{"formula": "BiTeI (bismuth telluroiodide)", "sg": "P21/c", "experimental value": "BiTeI (P3m1): formation enthalpy -82.58 kJ/mol (298 K, EMF data of Aliev and Babanly 2008)", "xc": "PET-OMAD-S (machine-learned potential)", "remark": "doubtful: it includes the strain energy of another functional's geometry", "enthalpy of formation [eV/atom]": -0.4}
{"formula": "Sn3Si4C3Ge4", "sg": "R3m", "xc": "LDA", "remark": "doubtful: it includes the strain energy of another functional's geometry", "enthalpy of formation [eV/atom]": 0.4}
{"formula": "ScTaO4 (scandium tantalate)", "sg": "Pc", "xc": "vdW-DF-C09", "enthalpy of formation [eV/atom]": -3.5}
{"formula": "Sc3GaAl4N8", "sg": "R-3m", "xc": "PET-MAD-S 1.6+D3(BJ) (machine-learned potential)", "enthalpy of formation [eV/atom]": -1.6}
{"formula": "FeAu2CdZn4", "sg": "R-3m", "xc": "PET-OMat-S (machine-learned potential)", "enthalpy of formation [eV/atom]": 0.0}
{"formula": "Ta3Nb2C5", "sg": "C2/m", "xc": "PET-OMat-S (machine-learned potential)", "enthalpy of formation [eV/atom]": -0.6}
{"formula": "Nb6PbSn", "sg": "Pm-3", "xc": "PET-OMAD-S (machine-learned potential)", "enthalpy of formation [eV/atom]": -0.1}
{"formula": "CaCd2ZnO4", "sg": "P3m1", "xc": "PBE", "enthalpy of formation [eV/atom]": -1.5}